Calculated properties

Ti3Co2Si3 (No. 63) (+2.4% uniaxial strain along [010]) was studied in WC, where its near-Fermi-level density of states (DOS, window half-width ≈ 0.4 eV) equals 0.796 states/eV per atom.

Cu2HgTiS4 (I-42m) (+1.5% uniaxial strain along [100]) was studied in GGA-PBEsol, where its energy difference ΔE with respect to the unstrained lattice equals 0.442 meV atom⁻¹ and its uniaxial stress σ (positive in tension) equals 0.514 GPa.

rock-salt GaTe (Fm-3m) (at 6 GPa) was studied in GGA-PBEsol, where its atomic volume equals 22.4 A^3/atom. In experiments on GaTe (C2/m) at ambient pressure, the volume is 29.94 Å³/atom (diffraction).

Within r2SCAN meta-GGA, Zr4Ni7Ge6 (No. 229) is found to have a heat of formation of -0.64 eV atom⁻¹.

Within GGA-PBEsol, Ta4IrAg3 (No. 47) is found to have a θD from the mean sound velocity of 287.9 K.

Within GGA-PBEsol, AgGa2S3I (Cm) is found to have a bulk elastic modulus of 40 GPa.

C6F6 (No. 14) was studied in r2SCAN+D3(BJ), where its effective mass of electrons equals 0.68 m0.

Cr3Si-type Mo3Si (+3% biaxial strain in the (001) plane) was studied in revTPSS, where its R at 589 nm equals 60.09 %, its refractive index at 589 nm equals 4.459, its k (589 nm) equals 3.858, its refractive index at 193 nm equals 1.580 and its k (193 nm) equals 2.825.

Mn5Fe4Ni (No. 123) was studied in WC, where its atomic volume equals 11.0 A^3/atom.

ScTi2InN (No. 123) was studied in BEEF-vdW, where its heat of formation equals -0.87 eV atom⁻¹.

Within rMS-RPBEl, Mg2LaTaO6 (No. 148) (at 10 GPa) is found to have an onset energy of strong light absorption (abs. coeff. 10/μm) of 4.779 eV, a R at 589 nm of 12.84 %, a refractive index at 589 nm of 2.116, a k (589 nm) of 0.000, a refractive index at 193 nm of 2.153 and a k (193 nm) of 0.968.

C20H18 (No. 5) (+2.4% biaxial strain in the (001) plane) was studied in rVV10, where its atomic volume equals 8.9 A^3/atom. As measured, unstrained C20H18 (C2) has a volume of 9.16 Å³/atom (130 K, diffraction).

Within MACE-MPA-0 (machine-learned potential), ZnLuAlSeTe3 (P1) is found to have a heat of formation of -0.75 eV atom⁻¹.

C24H56BiI9N4 (No. 2) was studied in HISS (remark: doubtful: the cell may not be fully relaxed), where its reciprocal of the direction-averaged inverse hole effective mass equals 3.188 m0.

Sc2SSe2 (No. 12) was studied in GGA-PBEsol, where its heat of formation equals -1.80 eV atom⁻¹.

CdSc2O4 (No. 111) was studied in GGA-PBEsol, where its reciprocal of the direction-averaged inverse hole effective mass equals 1.889 m0, its VRH shear modulus G equals 21.89 GPa, its E_Hill equals 59.94 GPa, its elastic constant C11 equals 98.87 GPa and its elastic constant C12 equals 82.11 GPa.

MgCd2Hg2Te5 (No. 44) (+1.5% biaxial strain in the (001) plane) was studied in HSE06 hybrid DFT, where its calculated band gap equals 0.98 eV.

Mg4Sc6HfZr (No. 139) (+2% biaxial strain in the (001) plane) was studied in HISS, where its atomic volume equals 23.8 A^3/atom.

C12H4Cl4S4 (No. 14) (at 4 GPa) was studied in r2SCAN+D3(BJ), where its longest C–X distance (X = first-shell neighbor) equals 1.411 Å and its relative change in volume ΔV/V0 equals -15.54 %.

Within PBEsol+DMFT, Ru2CoPt4Al (No. 123) (on the lattice of Ru2CoPt4Cu) is found to have a calculated band gap of 0.00 eV.

rhombohedral BiFeO3 (No. 161) (+3.6% shear strain between [1-100] and [11-20]) was studied in HSE06 hybrid DFT, where its net magnetization equals 0.00 μB per atom. Experimentally, BiFeO3 (perovskite) has a saturation moment per atom of 0.01 μB (in a saturating field, 5 K, weak ferromagnetism of canted antiferromagnet, epitaxial film, SQUID magnetometry).

MnAs2O6 (No. 162) (spins parallel) was studied in PBEsol+SOC, where its highest spin magnetic moment among all atomic sites equals 4.490 μB and its maximum absolute local orbital moment equals 0.001 μB.

Within r2SCAN meta-GGA, CaAlCuS3 (No. 63) is found to have a density of 3.542 g/cm^3, a mean nearest-neighbour distance of 2.382 Å, a lattice parameter a of 3.632 Å, a b-axis length of 12.22 Å, a lattice parameter c of 9.581 Å and a ⟨dNN⟩ (Al site, 6-fold coordination) of 2.496 Å.

CsCl-type CoSi (Pm-3m) was studied in WC, where its net magnetization equals 0.25 μB per atom.